According to DFT-PBE, Mo4NiPtAg2 (space group #25) (superlattice period 1 + 1) has a volume of 15.4 Å^3/atom. At the DFT-PBE level, PdFePtNi (space group #47) shows a volume of 13.6 Å^3/atom. According to DFT-PBEsol, BaSrMoWO6 (space group #123) (superlattice period 2 + 2) has a volume of 12.8 Å^3/atom. According to DFT-PBEsol, SnSi3 (space group #156) has a volume of 23.3 Å^3/atom. Measurements on AlAs (F-43m) find a volume of 22.67 Å³/atom (diffraction). At the PBE+D3(BJ) level, WZ AlAs shows a volume of 22.8 Å^3/atom. According to SevenNet-l3i5 (machine-learned potential), ZrSiN2O (space group #9) has a volume of 15.7 Å^3/atom. According to PBEsol+D3, GeC3 (space group P-4m2) has a volume of 8.5 Å^3/atom. According to MACE-MPA-0 (machine-learned potential), FeWSi2 (space group #38) has a volume of 13.0 Å^3/atom. In experiments on HgTe (F-43m), the volume is 33.70 Å³/atom (diffraction). According to PET-OMAD-S+D3(BJ) (machine-learned potential), wurtzite HgTe (space group P63mc) has a volume of 33.3 Å^3/atom. At the DFT-PBE level, VW (space group #129) (superlattice period 2 + 2) shows a volume of 14.8 Å^3/atom. At the DFT-PBE level, HfTiN (space group #31) shows a volume of 14.0 Å^3/atom. Experimentally, BaSnO3 (Pm-3m) has a volume of 13.87 Å³/atom (diffraction). According to PET-OMAD-S (machine-learned potential), cubic BaSnO3 (space group #221) has a volume of 14.0 Å^3/atom. According to DFT-PBE, RbLaHfZrO6 (space group #38) (superlattice period 2 + 2) has a volume of 14.5 Å^3/atom. At the DFT-PBEsol level, In2AlGaAs2Bi2 (space group Pmm2) (1 + 1 superlattice) shows a volume of 29.8 Å^3/atom. According to rigid-ion Morse (force field), MgZnSi2O6 (space group #10) (superlattice period 2 + 2) has a volume of 10.8 Å^3/atom. In experiments on MgCuSb (F-43m), the volume is 19.55 Å³/atom (diffraction). At the SCAN level, half-Heusler MgCuSb (space group F-43m) shows a volume of 19.4 Å^3/atom. At the DFT-PBE level, InGaAl2N4 (space group #6) (superlattice period 1 + 1) shows a volume of 12.2 Å^3/atom. According to MACE-MPA-0 (machine-learned potential), InSn (space group #156) (superlattice period 2 + 2) has a volume of 27.6 Å^3/atom. In the lab, GaInO3 (P63/mmc) shows a volume of 11.42 Å³/atom (diffraction). At the SevenNet-l3i5 (machine-learned potential) level, GaInO3 (space group #8) shows a volume of 12.5 Å^3/atom. According to DFT-PBEsol, AgCuNiSn (space group Pm) (4 + 4 superlattice) has a volume of 14.8 Å^3/atom. According to DFT-PBE, YTaSiGe (space group #26) (superlattice period 1 + 1) has a volume of 18.5 Å^3/atom. At the PET-OMat-S+D3(BJ) (machine-learned potential) level, Mo2S3Se (space group #156) shows a volume of 18.0 Å^3/atom. At the DFT-PBE level, GaBIn2P4 (space group #115) (superlattice period 1 + 1) shows a volume of 20.8 Å^3/atom. According to DFT-PBEsol, Li4ZnFeO4 (space group #164) (superlattice period 1 + 1) has a volume of 8.6 Å^3/atom.